Simulation summary

* cinnabar (HgS) (P3_221, no. 154), +4.5% shear deformation between [1-100] and [11-20]: rev-vdW-DF2 average electron effective mass 0.77 m₀; vs expt.: unstrained HgS (sphalerite, F-43m): electron mass = 0.045 m_e
* GeCl2F3I (Cmce, no. 64), external pressure of 0.5 GPa: r²SCANh computed Eg^dir 2.849 eV
* MnPd11 (Immm, no. 71), +1.6% biaxial strain in (001), no Poisson relaxation: PET-OMat-S (machine-learned potential) (remark: not the ground state) E_strain 7.393 meV per atom, mean in-plane stress σ∥ (positive = tensile) 4.818 GPa
* GeP (Cmc2_1, no. 36): r²SCAN+D3(BJ) computed band gap 0.93 eV; vs expt.: GeP (C2/m): band gap = 0.9 eV
* ordered Zn0.75Hg0.25S0.5Se0.5 (R3m, no. 160): GW (G0W0@r²SCAN) computed band gap 1.72 eV
* CoPt3Ti3Al (C222, no. 21): PBEsol electronic DOS in a window of about ±0.2 eV centered on the Fermi energy 0.716 states/eV per atom
* LaBi2O4Cl (P4/mmm, no. 123): AM05 computed Eg^dir 1.637 eV; vs expt.: LaBi2O4Cl (P21/c): band gap = 2.79 eV (powder, optical absorption edge)
* P4S9 (P2_1/c, no. 14), -2% [100] uniaxial strain: rVV10 (remark: doubtful: the k-points may have missed a band edge, or a crossing of bands) average electron effective mass 1.56 m₀
* AgZn5 (I4/mcm, no. 140): PET-MAD-S 1.6 (machine-learned potential) (remark: without LO-TO splitting) highest phonon wavenumber at q = 0 (without LO–TO splitting) 262 cm-1
* ordered Hf2TiSi0.5Ge1.5 (Amm2, no. 38), +2.4% [100] uniaxial strain: r²SCAN+D3(BJ) electronic DOS in a window of about ±0.2 eV centered on the Fermi energy 0.769 states/eV per atom, E_strain 5.969 meV per atom, uniaxial tensile stress (negative in compression) 4.423 GPa
* Rb2MoOCl5 (I4mm): mBJ magnetic moment 0.11 μB/atom
* CoGaAl (P42/mmc), +1% uniaxial strain along [001]: HSE06 computed band gap 0.00 eV